{"formula": "hexagonal EuCo2Al9", "sg": "P6/mmm", "case": "under 15 GPa", "xc": "DFT (PBEsol)", "remark": "doubtful", "electronic density of states near the Fermi level (within about 0.4 eV) [states/eV per atom]": 0.433, "spin polarisation near the Fermi level [%]": 54.31}
{"formula": "tetragonal Sr5Si3", "sg": "I4/mcm", "xc": "PET-OMat-S (machine-learned potential)", "volume [A^3/atom]": 32.5, "measured": "volume 32.17 Å³/atom (298 K, diffraction)"}
{"formula": "In2Ga2P3Sb", "sg": "Amm2", "xc": "PET-OMat-S (machine-learned potential)", "lowest zone-centre optic mode frequency (negative when imaginary) [1/cm]": 36.95}
{"formula": "monoclinic Mg2SO4", "sg": "P2/c", "xc": "DFT (PBE)", "remark": "doubtful", "electron effective mass m* [m_e]": 0.61}
{"formula": "monoclinic Si4GeSn3", "sg": "Cm", "xc": "WC", "remark": "doubtful: it includes the strain energy of another functional's geometry", "formation energy from the elements [eV per atom]": 0.13}
{"formula": "monoclinic TaPtSe4", "sg": "P2/m", "xc": "r2SCAN meta-GGA", "remark": "doubtful: it includes the strain energy of another functional's geometry", "formation energy from the elements [eV per atom]": -0.57}
{"formula": "orthorhombic Al3InP4", "sg": "Amm2", "case": "ε_[100] = +1.5%, uniaxial", "xc": "DFT (PBE)", "calculated E_gap [eV]": 1.56}
{"formula": "monoclinic YSc4InN6", "sg": "Cm", "xc": "DFT (PBEsol)", "lattice parameter along the a axis [Å]": 16.70, "lattice constant b [Å]": 3.239, "lattice constant c [Å]": 5.602, "mass density [g/cm^3]": 5.424, "mean nearest-neighbour (NN) spacing [Å]": 2.238, "∠(a, c) of the conventional cell [°]": 109.2}
{"formula": "cubic HfTi3N4", "sg": "Pm-3m", "xc": "DFT (PBEsol)", "mass density [g/cm^3]": 7.869, "mean nearest-neighbour (NN) spacing [Å]": 2.153, "lattice parameter along the a axis [Å]": 4.305, "mean Ti-site bond distance (CN = 6) [Å]": 2.153}
{"formula": "neighborite (NaMgF3)", "case": "ε_[100] = +4.5%, uniaxial", "xc": "PBE+D3", "calculated E_gap [eV]": 6.45}
{"formula": "ZnBiF6", "sg": "R-3", "case": "-1.2% uniaxial strain along [0001]", "xc": "DFT (PBEsol)", "average Poisson strain [%]": 0.488}
{"formula": "rhombohedral TiNb", "sg": "R-3m", "xc": "DFT (PBEsol)", "volume [A^3/atom]": 17.3}
{"formula": "hexagonal B4N3P", "sg": "P-6m2", "xc": "PBE+D3(BJ)", "remark": "doubtful: the gap is so narrow that the bands may be inverted", "electron effective mass m* [m_e]": 0.06}
{"formula": "cubic BaTiO3", "sg": "Pm-3m", "case": "constrained to the BaPbO3 lattice", "xc": "DFT (PBE)", "calculated E_gap [eV]": 1.35, "measured": "BaTiO3 (P4mm): band gap 3.3 eV (n-type)"}
{"formula": "HgMgS2", "sg": "P3m1", "xc": "SevenNet-l3i5+D3(BJ) (machine-learned potential)", "elastic tensor component C44 [GPa]": 13.46, "ν_VRH": 0.375, "longitudinal wave speed c_L in a polycrystal [km/s]": 3.858, "isotropic aggregate V_S [km/s]": 1.725, "Debye temperature (elastic) [K]": 200.6}
{"formula": "cubic TaCo", "sg": "Pm-3m", "xc": "r2SCAN meta-GGA", "electronic density of states near the Fermi level (within about 0.4 eV) [states/eV per atom]": 0.433, "max. atomic spin moment m_s [Bohr magnetons]": 1.633}